Simulation summary

With revPBE, we obtain for geikielite (magnesium titanium trioxide) a total (electronic + ionic) dielectric constant of 21.1. As measured, it has a static permittivity of 17 (ceramic, at 5 GHz).
With MS2, we obtain for PbFeO(BO3) [Pnma, no. 62] a spin moment of iron of 0.83 μ_B.
Calculations on tetragonal CsAuBr3 perovskite [I4/mmm] (on the r2SCAN+rVV10 structure) with CAM-B3LYP yield a calculated VBM–CBM gap of 2.80 eV. As measured, it has a band gap of 1.6 eV.
With optB88-vdW, we obtain for cubic gallium monoarsenide a unit-cell parameter a of 5.735 Å. Experiment gives it a = 5.653 Å (cubic).
Calculations on OsGe2 (osmium digermanide) [C2/m, no. 12] with DFT-PBE yield an atomic volume of 16.1 A^3/atom.
With B3LYP, we obtain for spinel ZnSc2S4 an atomic volume of 21.4 A^3/atom.
Calculations on akimotoite (magnesium metasilicate) with B3LYP yield a modulus of elasticity in shear (isotropic) of 126 GPa, an E (polycrystalline average) of 313 GPa, an effective isotropic Poisson ratio of 0.243, a C11 of 453 GPa, a C12 of 149 GPa and a C13 of 72.0 GPa. Measurements on MgSiO3 (R-3) find a shear modulus of 132 GPa (single crystal, Brillouin spectroscopy at room conditions), a Poisson's ratio of 0.24 (akimotoite), a C11 of 457 GPa (single crystal, Brillouin spectroscopy at room conditions), a C12 of 168 GPa (ilmenite structure, 298 K) and a C13 of 70 GPa (ilmenite structure, 298 K). Measurements on MgSiO3 (phase not stated) find a Young's modulus of 90 GPa (ceramic).
With MS2, we obtain for CsInCl3 [I4/m, no. 87] a unit-cell parameter a of 17.088 Å and a c-axis length of 11.082 Å.
Calculations on sylvite (muriate of potash) with MS2 yield an atomic volume of 31.1 A^3/atom. As measured, it has a volume of 30.94 Å³/atom (diffraction).
With r²SCANh, we obtain for L12 CoPt3 a C33 of 329 GPa, a C44 of 119 GPa and a C66 of 119 GPa. Measurements on CoPt3 (Pm-3m) find a C44 of 102 GPa (L12 ordered (Cu3Au type), single crystal, 300 K, inelastic neutron scattering).
Calculations on body-centered cubic elemental sodium with vdW-DF3-opt2 yield a modulus of elasticity in shear (isotropic) of 2.57 GPa, an E (polycrystalline average) of 6.99 GPa, an effective isotropic Poisson ratio of 0.358, a C11 of 9.0 GPa, a C12 of 7.9 GPa and a C13 of 7.9 GPa. Experiment gives it a shear modulus of 2.53 GPa (bcc, 298 K), a Young's modulus of 3.9 GPa (polycrystal, 295 K, nanoindentation), a Poisson's ratio of 0.34, a C11 of 7 GPa (single crystal, 300 K) and a C12 of 6.1 GPa (bcc, single crystal, 298 K).
With vdW-DF3-opt2, we obtain for B4C (tetraboron carbide) [Cm, no. 8] a unit-cell parameter a of 8.754 Å, a unit-cell edge length b of 5.593 Å, a c-axis length of 5.040 Å and a unit-cell angle β of 118.77 °.
Calculations on β-carborundum with HSEsol yield a TO(Γ) frequency of 818 cm⁻¹. As measured, SiC (F-43m) has a zone-centre TO phonon of 795 cm⁻¹ (zincblende, Raman).
Calculations on 2H-aluminium nitride with B3LYP yield a total (electronic + ionic) dielectric constant of 8.2. In experiments on it, the static permittivity is 8.5 (2H).
Calculations on Pt2Si (diplatinum silicide) [I4/mmm, no. 139] with r²SCAN+D4 yield an atomic volume of 15.3 A^3/atom. When it is measured, the volume is 15.49 Å³/atom (diffraction).
Calculations on L21 Rh2MnGe with PBE+D3 yield an atomic volume of 13.5 A^3/atom.
With r²SCAN+D4, we obtain for TmFeO3 [Pnma] (remark: in its own antiferromagnetic order; 4f moments left out) a magnetic moment per atom of 0.00 μB per atom.
Calculations on rutile titanium(IV) oxide with hybrid DFT (HSE06) yield a formation energy per atom of -3.19 eV atom⁻¹. In experiments on it, the formation enthalpy is -944.75 kJ/mol, or -3.2639 eV/atom (rutile, 298 K, internally consistent dataset, optimised value).
Calculations on AgTe [Pnma, no. 62] with r²SCANh yield a formation energy per atom of -0.11 eV atom⁻¹.
Calculations on BaEu2ZnO5 [Pnma] with r²SCAN+rVV10 yield an atomization energy per atom of 5.38 eV atom⁻¹.
Calculations on Al2W3O12 [Pbcn] with PET-MAD, harmonic, on a structure that the potential relaxed and DFT didn't (remark: without LO-TO splitting) yield an ω_max(Γ) of 1030 cm⁻¹.
With PBE+D3, we obtain for marcasite-type osmium diphosphide an atomic volume of 14.6 A^3/atom. Experimentally, OsP2 (Pnnm) has a volume of 14.64 Å³/atom (diffraction).
With HSEsol, we obtain for bismuthinite (bismuth sulphide) a bulk modulus of 34 GPa. In the lab, it shows a bulk modulus of 36.6 GPa.
Calculations on Na2ZnGe2Se6 [I4/mcm, no. 140] (r2SCAN+rVV10 optimized structure) with G0W0@PBE yield a calculated lowest direct bandgap of 2.71 eV.
With r²SCAN+D3, we obtain for CsYZnSe3 [Cmcm, no. 63] a unit-cell parameter a of 4.128 Å, a unit-cell edge length b of 15.830 Å and a c-axis length of 10.908 Å. When CsYZnSe3 (Cmcm) is measured, a = 4.141, b = 15.815, c = 10.928 Å (153 K, diffraction, on the paper's own axes).
With PBE0, we obtain for BaLa2ZnO5 [I4/mcm] a calculated VBM–CBM gap of 5.41 eV. In the lab, BaLa2ZnO5 (I4/mcm) shows an optical gap of 4.7 eV (roughly, from a Tauc plot for an indirect gap, at an unstated temperature, by diffuse reflectance, on a powder).
Calculations on CeN [Fm-3m] with revTPSS yield a formation energy per atom of -1.54 eV atom⁻¹. In the lab, it shows a formation enthalpy of -1.69 eV/atom (298 K).
With r²SCAN+D4, we obtain for Bi2Mo2O9 [P21/c] an atomic volume of 14.8 A^3/atom. In experiments on it, the volume is 14.81 Å³/atom (diffraction).
Calculations on antifluorite disodium telluride with optB86b-vdW yield a formation energy per atom of -0.95 eV atom⁻¹. Experimentally, it has a formation enthalpy of -351.3 kJ/mol (298 K).
With vdW-DF-cx, we obtain for OsAl2 [I4/mmm] a unit-cell parameter a of 3.164 Å and a c-axis length of 8.311 Å. Measurements on it find a = 3.162, c = 8.302 Å.
With rVV10, we obtain for defect chalcopyrite zinc indium telluride a formation energy per atom of -0.34 eV atom⁻¹.
Calculations on mullite-type Bi2Fe4O9 with r²SCAN+D4 (remark: in its own antiferromagnetic order) yield a magnetic moment per atom of 0.00 μB per atom.